[r²SCAN+rVV10] ZnSnSbAs (space group Cc): B_0 = 57 GPa
[r2SCAN meta-GGA] V5Se2S2 (space group C2/m): B_0 = 59 GPa
[r²SCAN+U] Zn3FeO4 (space group Amm2): B_0 = 143 GPa
[r2SCAN meta-GGA] Sc2Zr2SbAs (space group I4mm): B_0 = 93 GPa
[r2SCAN meta-GGA] CaScAu2 (space group P4/mmm): B_0 = 77 GPa
[r²SCAN+rVV10] La2OTe2 (space group Ibam): B_0 = 64 GPa
[r2SCAN meta-GGA] Sc4Ni3Zn (space group P4/mmm): B_0 = 107 GPa
[r2SCAN meta-GGA] GaTa2V2Se8 (space group Imm2): B_0 = 60 GPa
[r2SCAN meta-GGA] Sr2ZnMoO6 (space group P21/c): B_0 = 149 GPa
[r2SCAN meta-GGA] NiRh4Pt3 (space group I4/mmm): B_0 = 254 GPa
[r2SCAN meta-GGA] MnAgAu (space group I4mm): B_0 = 113 GPa
[r2SCAN meta-GGA] YScNi2Sb2 (space group Pm): B_0 = 104 GPa
[r2SCAN meta-GGA] TiGa2 (space group Cmmm): B_0 = 115 GPa
[r2SCAN meta-GGA] Au2InGa (space group P21/m): B_0 = 90 GPa
[r²SCAN+rVV10] NiIrSe4 (space group C2/m): B_0 = 66 GPa
[r²SCAN+U] buergerite tourmaline NaFe3Al6Si6O21(BO3)3F: B_0 = 131 GPa
[r²SCAN+rVV10] alpha-HgI2 (space group P42/nmc): B_0 = 15 GPa; vs lab value: bulk modulus = 14.83 GPa (tetragonal, 293 K, isothermal, Hill average from single-crystal constants, ultrasonic pulse)
[r2SCAN meta-GGA] alpha-OsP4 (space group P21/c): B_0 = 177 GPa
[r2SCAN meta-GGA] MnGe (space group P63/mmc): B_0 = 93 GPa; vs lab value: MnGe (cubic B20, P213): bulk modulus = 106 GPa (powder, neutron diffraction under pressure)
[r²SCAN+rVV10] defect stannite ZnIn2Se4 (space group I-42m): B_0 = 39 GPa
[r²SCAN+rVV10] MgSb2S4 (space group C2/m): B_0 = 27 GPa
[r²SCAN+rVV10] Ba2MnSe3 (space group Pnma): B_0 = 42 GPa
[r2SCAN meta-GGA] MgZn2MoN4 (space group I-42m): B_0 = 150 GPa
[r2SCAN meta-GGA] Sr2Ca3Ag2 (space group C2/m): B_0 = 22 GPa